We ran HSE06 hybrid DFT on cobalt(III) fluoride (space group #15) and found that its volume is 12.9 Å³ per atom. Experiment gives CoF3 (R-3c) a volume of 12.09 Å³/atom (diffraction).

We ran r2SCAN meta-GGA on VCr2As3 (space group P63/mcm) and found that its ΔH_f is -0.47 eV atom⁻¹.

We ran r2SCAN meta-GGA on Ag2PtZrO5 (space group C2/m) and found that its volume is 13.2 Å³ per atom.

When TiNbCrMnNi (space group #6) is calculated with r2SCAN meta-GGA, the ΔH_f is -0.11 eV atom⁻¹.

We ran diffusion Monte Carlo on cohesion (with LDA's fixed nodes, against r2SCAN) on Mg₃SbP (space group #161) and found that its ΔE_coh (DMC − DFT) is -0.11 eV atom⁻¹.

We ran r2SCAN meta-GGA on AlB (space group #10) and found that its volumetric mass density is 2.89 g/cm³, its formation energy with respect to competing phases is 34 meV per atom, its cohesion energy is 4.90 eV atom⁻¹ and its density of states at the Fermi energy is 0.18 per eV per atom.

We ran r2SCAN+rVV10 on Tl2HgS4 (space group I-4) and found that its net spin moment is 0.00 Bohr magnetons per atom.

We ran r2SCAN meta-GGA on ZrTa₄Mn₅ (space group #166) and found that its calculated band-gap energy is 0.00 eV.

When Th3P4-type titanium(IV) nitride (space group #220) is calculated with r2SCAN meta-GGA, the calculated minimum direct band gap is 0.52 eV.

We ran r2SCAN meta-GGA on BaN2 (space group I4/mmm) and found that its maximum magnetic moment on an individual atom is 0.24 μ_B, its spontaneous magnetization is 0.00 T, its spin polarization ratio at the Fermi energy (absolute value) is 0.00 % and its energy of the lowest non-ferromagnetic order relative to the ferromagnetic state is -57.9 meV per magnetic atom.

We ran r2SCAN+U+rVV10 on Co₂B₆O₉F₃(NO₃) (space group #148) and found that its volumetric mass density is 3.36 g/cm³ and its formation energy with respect to competing phases is 13 meV per atom.

We ran r2SCAN meta-GGA on BaCu4N2 (space group P-1) and found that its net spin moment is 0.00 Bohr magnetons per atom.

We ran a learned potential, on a structure that the potential relaxed and DFT didn't on Mn₃WO₆ (space group #14) and found that its V_MLIP (MLIP-relaxed geometry, not DFT-relaxed) is 10.98 Å³ per atom, its MLIP formation energy (MLIP-relaxed structure, no DFT relaxation) is -2.169 eV atom⁻¹ and its machine-learned force field energy above the hull of competing phases (MLFF-optimised geometry, not optimised by DFT) is 25 meV per atom. As measured, Mn3WO6 (R-3) has a volume of 11.96 Å³/atom (diffraction).

When D019 Mn₃Ga is calculated with r2SCAN meta-GGA, the calculated band-gap energy is 0.00 eV. When Mn3Ga (tetragonal DO22, I4/mmm) is measured, the band gap is 0 eV (a metal, no gap).

When ScGa₃O₃ (space group #11) is calculated with r2SCAN meta-GGA, the ΔH_f is -1.94 eV atom⁻¹.

We ran r2SCAN+U on TaWO₅ (space group #32) and found that its calculated minimum direct band gap is 1.06 eV.